Calculated properties

[rVV10] hafnium disulfide (P6₃/mmc), sheet, N = 4 layers: calculated Eg = 0.39 eV [experiment: bulk HfS2 (1T, CdI2-type, P-3m1): band gap 1.99 eV (300 K, optical absorption)]